DFT results

Compound & Symmetry & lab value & Method & Volume [Å³ per atom] \\
\hline
B2 TiRu & - & volume 14.42 Å³/atom (diffraction) & SevenNet-l3i5 (machine-learned potential) & 14.7 \\
CaCu2Sn2 & C2/m & - & MACE-MPA-0 (machine-learned potential) & 21.8 \\
ScGaO$_{3}$ & P6$_{3}$/mmc, No. 194 & - & DFT (r2SCAN) & 11.0 \\
Tl3BiTe4 & I4/mmm & - & DFT (r2SCAN) & 33.7 \\